[r²SCAN] O5 Sc6 (space group C2/m): enthalpy of formation = -2.85 eV atom⁻¹
[r²SCAN] Cd1 Ga2 S4 (space group C2/m): enthalpy of formation = -0.73 eV atom⁻¹
[r²SCAN] Er1 Se3 Tl3 (space group R-3): enthalpy of formation = -1.06 eV atom⁻¹
[r²SCAN] As2 Ca2 Zn1 (space group Ibam): enthalpy of formation = -1.13 eV atom⁻¹
[r²SCAN] Ca4 O5 Zn1 (space group R-3m): enthalpy of formation = -2.86 eV atom⁻¹
[r²SCAN] Pr2Ni3Ge5 (space group Ibam): enthalpy of formation = -0.67 eV atom⁻¹
[r2SCAN+rVV10] tetragonal NaTaO3 (space group P4/mbm): enthalpy of formation = -2.94 eV atom⁻¹ [experiment: NaTaO3 (orthorhombic perovskite, Pnma): formation enthalpy = -1378 kJ/mol (powder, 298 K, oxide melt solution calorimetry with thermochemical cycle)]
[r2SCAN+U] V2Mo2O11 (space group R-3m): enthalpy of formation = -1.98 eV atom⁻¹
[r2SCAN+rVV10] CaMg8Ga4 (space group I4/mmm): enthalpy of formation = -0.17 eV atom⁻¹
[r²SCAN] Ga3 La2 Pd5 (space group Ibam): enthalpy of formation = -0.85 eV atom⁻¹
[r2SCAN+rVV10] Cu1 Ga3 Hf2 (space group Cm): enthalpy of formation = -0.51 eV atom⁻¹
[r2SCAN+D4] Ge2 S1 (space group Cmcm): enthalpy of formation = -0.12 eV atom⁻¹
[r²SCAN] Y6In3O (space group Cmc21): enthalpy of formation = -0.98 eV atom⁻¹
[r²SCAN] Ba8 Hf1 O24 Sn7 (space group I4/mmm): enthalpy of formation = -2.62 eV atom⁻¹
[r²SCAN] B1 Hf4 N3 (space group Pm-3m): enthalpy of formation = -1.67 eV atom⁻¹
[r²SCAN] C5 Sc1 Ta5 (space group C2/m): enthalpy of formation = -0.75 eV atom⁻¹
[r2SCAN+rVV10] HgGa4As4Se (space group R3m): enthalpy of formation = -0.39 eV atom⁻¹
[HSE] CuTi2O5 (space group C2/c): enthalpy of formation = -2.53 eV atom⁻¹
[r2SCAN+rVV10] Bi1 K1 Te2 (space group R-3m): enthalpy of formation = -0.73 eV atom⁻¹
[HSE] B2 Lu1 O6 Sc1 (space group R-3): enthalpy of formation = -3.19 eV atom⁻¹
[r²SCAN] Nb4InC2 (space group Cmcm): enthalpy of formation = -0.40 eV atom⁻¹
[HSE] alpha-LiAlH4 (space group P21/c): enthalpy of formation = -0.18 eV atom⁻¹ [experiment: formation enthalpy = -116.3 kJ/mol (298.15 K)]
[r2SCAN+rVV10] AlGeSe (space group R-3m): enthalpy of formation = -0.57 eV atom⁻¹
[LDA] Cu1 La1 Sn1 (space group P6_3/mmc): enthalpy of formation = -0.58 eV atom⁻¹